## triclinic Ca₂₀Si₈O₃₃(CO₃)₃ in P1
DFT-r2SCAN results
magnetic moment: 0.00 μB/atom

## Ga4Sb3As in I-42m
DFT-HSE06 results
theoretical least direct gap: 0.86 eV
theoretical band gap with spin-orbit coupling: 0.65 eV
experiment: GaAs0.25Sb0.75 (alloy, F-43m): band gap = 0.68 eV (polycrystal, 300 K, optical)

## orthorhombic ZnMoTeO₆ in P2₁2₁2
DFT-HSE06 results
theoretical least direct gap: 4.25 eV

## orthorhombic LiNdTi₂O₆ (001) in Pmc2₁
DFT-r2SCAN results
surface energy: 1.25 J/m2

## cubic Mg₂GeO₄ in Fd-3m
DFT-r2SCAN results
magnetic moment: 0.00 μB/atom

## rhombohedral Ni₂PdPt₂ (0001) in R-3m, slab: large
DFT-r2SCAN results
adsorption energy of F by r2SCAN: 0.86 eV

## tetragonal MgHg₄Te₅ in I-4m2
r2SCAN+rVV10 results
density: 7.06 g/cm³
energy above competing phases: 7 meV/atom
cohesive energy: 2.06 eV/atom

## rhombohedral LuHf₂N₂ in R-3m
DFT-r2SCAN results
density: 12.78 g/cm³
energy above competing phases: 26 meV/atom
cohesive energy: 6.96 eV/atom
states at Fermi level: 0.39 per eV per atom

## SrMgTe2 in P2/m
DFT-r2SCAN results
electronic permittivity by r2SCAN: 5.24

## tetragonal TcSi₂ in I4/mmm
DFT-r2SCAN results
theoretical band gap: 0.00 eV

## BiNbO4 in P-1
DFT-HSE06 results
theoretical least direct gap: 3.83 eV
experiment: band gap = 3.36 eV (powder, diffuse reflectance)

## orthorhombic Bi₄Se₃S₃ (010) in Pmc2₁
the study of adsorption in HSE06 (starting from r2SCAN+rVV10's structures) results
remark: at this coverage
adsorption energy of H by HSE06: 0.70 eV

## Pd3Au in P63/mmc
DFT-r2SCAN results
bulk modulus: 175 GPa

## tetragonal Fe₃Pt₄Al (112) in P4/mmm, slab: large
DFT-r2SCAN results
adsorption energy of F by r2SCAN: -1.21 eV

## rhombohedral FeTiN₂ in R-3m
DFT-r2SCAN results
shear modulus: 145 GPa
Young's modulus: 366 GPa

## monoclinic Cs₄Li₄Cu₂Ga₂Se₅S₃ in C2
HSEsol results
volume: 24.2 Å³/atom